Calculated properties

According to r2SCAN + SOC, SrSi₆N₈ [Imm2, #44] has a r2SCAN+SOC band gap of 3.71 eV. In experiments on it, the band gap is 3.6 eV (powder, diffuse reflectance edge). At the HSE06 level, KGdF₄ [Pnma, #62] shows a computed E_gap of 9.42 eV. At the r2SCAN+U level, CsNiScF₆ [Imma, #74] shows a distance to the convex hull of 0.0 meV per atom and a ρ_calc of 3.93 g/cc. According to r2SCAN, NbSiP [P4/nmm] (remark: metallic, and in good metals electrons carry most of the heat) has a Pugh ratio (K/G) of 1.84, a longitudinal wave velocity of 7.37 km/s, a vt of 4.14 km/s, a mean sound speed of 4.61 km/s, a Debye temperature of 554 K and a minimum lattice thermal conductivity of 1.4 W/mK. At the r2SCAN+rVV10 level, Sb₃O₂S₃ [I4/mmm, #139] shows an absorption cross section per particle volume (C_abs/V) for a small sphere immersed in water, 400 to 700 nm of 13 μm²/μm³ and an absorption cross section per particle volume (C_abs/V) for a small sphere immersed in water, 700 to 1350 nm of 2.1 μm²/μm³. At the r2SCAN+rVV10 shifted to the HSE06 gap level, CsTaSiS₅ [P1̄, #2] shows a RI (λ = 589 nm, close to the ac-plane normal) of 2.57, a n (λ = 589 nm, E at 18° to c) of 2.74 and a 589 nm refractive index along an indicatrix axis inclined at 17° to a of 3.59. At the r2SCAN level, LaGa₂Al₆ [P4/mmm, #123] shows a bare Drude plasma energy of 6.04 eV, a minimum Drude plasma frequency over polarization directions of 4.68 eV, an energy of the lowest-lying plasmon of 14.47 eV, a −Re(ε)/Im(ε) at a wavelength of 633 nm of 0.55, a total solar absorptance of an opaque surface of 25 % and a daylight transmittance of a 10 nm film of 9 %. At the r2SCAN+rVV10 level, RbK5Br6 [C2/m] shows a distance between the nearest potassium and bromine atoms of 3.23 Å and a distance between the nearest rubidium and bromine atoms of 3.36 Å.